Simulation summary

* elemental manganese [Fmmm, #69]: MEAM (force field) (remark: doubtful) mean atomic volume 12 Å^3/atom [observed: Mn (I-43m): volume 12.20 Å³/atom (diffraction)]
* rhombohedral elemental antimony: SevenNet-l3i5 (machine-learned potential) mean atomic volume 32 Å^3/atom [observed: volume 30.14 Å³/atom (diffraction)]
* ordered Co2Hf0.5Zr0.5Si2 [P4/mmm, #123]: r²SCAN mean atomic volume 13 Å^3/atom
* InGaPAs [R3m]: PET-OMat-S (machine-learned potential) (remark: without LO-TO splitting) maximum zone-center phonon frequency (no LO-TO splitting) 304 cm^-1
* AlZr6SiC4 [P-6m2, #187]: PET-MAD-S 1.6 (machine-learned potential) lowest optical phonon frequency at Γ (imaginary shown as negative) 57.11 cm^-1
* GaIn2As2Sb [P3m1, #156], [1-100]–[0001] shear strain: +5.4%: PET-OMAD-S (machine-learned potential) energy difference ΔE with respect to the unstrained lattice 5.004 meV/atom, σ_shear 1.014 GPa
* ZrSnS2Se2, sheet, -1% uniaxial strain along a shortest lattice vector: WC calculated band gap 0.0 eV
* FeCo2NiB4 [Pm], at 16 GPa: GGA-PBE mean atomic volume 7 Å^3/atom
* ordered Mg0.5Zn0.5SiN2 [P21, #4]: HSE06@PBE calculated band gap 5.2 eV
* ordered AlAs0.875Sb0.125 [Pm, #6], under uniaxial strain of +2.4% in the [010] direction, other dimensions fixed: r²SCAN calculated band gap 1.6 eV
* NiPtRh6 [P-6m2, #187]: MACE-MPA-0 (machine-learned potential) mean atomic volume 14 Å^3/atom
* PTaO4 [Cmmm, #65]: GGA-PBE bulk modulus B 93 GPa
* zinc tin nitride [Pm, #6]: GGA-PBEsol (remark: doubtful: it includes the strain energy of another functional's geometry) E − E(Pna21 ordering) 53.44 meV/atom
* TaZrPb2O6 [P4/mmm, #123]: r²SCAN E_form -2.5 eV per atom
* AlBP2 [P-3m1]: PBE+D3(BJ) lattice parameter a 3.247 Å, lattice parameter c 12.47 Å, calculated density 2.911 g/cm³, mean nearest-neighbour (NN) spacing 2.109 Å
* WMoS4 [P-6m2], +1.8% shear strain between [1-100] and [0001]: LDA harmonic mean of the directional hole effective masses 0.686 m_e, energy difference ΔE with respect to the unstrained lattice 0.365 meV/atom, σ_shear 0.369 GPa
* cristobalite-type BAsO4 [I-4], +3% biaxial strain in the (110) plane, other dimensions held: PET-MAD-S 1.6+D3(BJ) (machine-learned potential) energy difference ΔE with respect to the unstrained lattice 9.685 meV/atom, mean in-plane stress (negative in compression) 4.357 GPa
* Al7Pt3 [Im-3m, #229]: GGA-PBE (remark: doubtful: it includes the strain energy of another functional's geometry) E_form -0.7 eV per atom
* elemental rhodium: GGA-PBE bulk modulus B 258 GPa [observed: bulk modulus 270.4 GPa (measurement temperature between 1 and 300 K)]
* ordered SrHf0.5Ti0.5O3 [Amm2, #38], -1% biaxial strain parallel to (001): GGA-PBE (remark: doubtful) conduction-band effective mass 2.68 m_e
* HfSSe [P3m1, #156]: rev-vdW-DF2 arithmetic mean of the Voigt and Reuss shear moduli 25.85 GPa, Hill-averaged Young's modulus 62.66 GPa, elastic tensor component C11 130.3 GPa, elastic tensor component C12 25.51 GPa, elastic tensor component C13 8.49 GPa
* cassiterite (tin(IV) oxide), under uniaxial strain of +3% in the [001] direction, other dimensions fixed: GGA-PBE lowest optical phonon frequency at Γ (imaginary shown as negative) 122.2 cm^-1
* InScYN3 [P-3m1, #164], (0001) biaxial strain, ε∥ = +3%, ε⊥ = 0: PET-OMAD-S (machine-learned potential) energy difference ΔE with respect to the unstrained lattice 28.82 meV/atom, mean in-plane stress (negative in compression) 11.45 GPa
* BiTiSc2O6 [R3, #146], (11-20) biaxial strain, ε∥ = +2.4%, ε⊥ = 0: GGA-PBEsol (remark: doubtful) energy difference ΔE with respect to the unstrained lattice 12.83 meV/atom
* Hf2Pd [Fm-3m, #225], lattice parameters set to PdAl2 values: GGA-PBE mean density of states in a window of roughly ±0.2 eV centred on EF 1.175 states/eV per atom, average vF 4.084 10⁵ m/s
* ordered InTe0.375Se0.375S0.25 [Pm, #6]: r2SCAN+D3(BJ) harmonic mean of the directional hole effective masses 0.230 m_e
* LiAg2Cl2Br [P3m1, #156], +3% biaxial strain parallel to (0001): PET-MAD-S 1.6+D3(BJ) (machine-learned potential) energy difference ΔE with respect to the unstrained lattice 4.694 meV/atom, mean in-plane stress (negative in compression) 1.158 GPa
* cubic gadolinium orthoaluminate: MACE-MPA-0 (machine-learned potential) E_form -3.4 eV per atom [observed: GdAlO3 (perovskite, Pnma): formation enthalpy -1785 kJ/mol (298 K)]
* BiAgO2 [R-3m, #166]: r²SCAN conduction-band effective mass 0.45 m_e
* Re3B [Cmcm, #63], -0.5% biaxial strain parallel to (001): r²SCAN largest B–ligand distance in the first coordination shell 2.237 Å, strain along the (001) plane normal 0.542 %
* ordered W0.5Mo1.5N [C2/m, #12], (010) biaxial strain, ε∥ = +2%, ε⊥ = 0: LDA mean density of states in a window of roughly ±0.4 eV centred on EF 0.579 states/eV per atom, energy difference ΔE with respect to the unstrained lattice 20.14 meV/atom, mean in-plane stress (negative in compression) 13.39 GPa
* Co2RhTa [P4/mmm, #123]: PET-OMat-S (machine-learned potential) bulk modulus B 240 GPa